{"formula": "Cd2I3Cl3", "sg": "C2", "xc": "GGA-PBEsol", "mean electronic relative permittivity": 3.372, "long-wavelength refractive index (mean over directions)": 1.836}
{"formula": "VSe", "sg": "P-6m2", "xc": "r²SCAN", "density of states within about 0.2 eV of the Fermi level [states/eV per atom]": 0.866, "mean Fermi velocity [10⁵ m/s]": 3.020, "shear modulus (Hill average) [GPa]": 98.71, "Young's modulus (Hill average) [GPa]": 241.1, "elastic constant C11 [GPa]": 243.6, "elastic constant C12 [GPa]": 74.91}
{"formula": "LiPtAl2", "sg": "Fm-3m", "xc": "HSE", "volume [Å³/atom]": 13.8, "experiment": "volume 13.44 Å³/atom (diffraction)"}
{"formula": "SbRh3", "sg": "Pm-3m", "case": "-2.4% biaxial strain in the (001) plane", "xc": "PET-OMat-S (machine-learned potential)", "remark": "without LO-TO splitting", "top optical phonon [cm-1]": 233}
{"formula": "BaMg3Se4", "sg": "P6_3/mmc", "xc": "r²SCAN", "volume [Å³/atom]": 23.8}
{"formula": "PtSiS3", "sg": "C2/m", "xc": "r²SCAN+rVV10", "hole mass (harmonic mean over directions) [m_e]": 0.997}
{"formula": "Cs2AuCuSe2", "sg": "C2/m", "xc": "DFT-LDA", "energy of formation [eV/atom]": -0.72}
{"formula": "Mg2GaSi", "sg": "Amm2", "case": "-0.75% strain applied along the [100] axis", "xc": "SevenNet-l3i5 (machine-learned potential)", "lowest optical phonon at the zone centre (negative if imaginary) [cm⁻¹]": 92.66}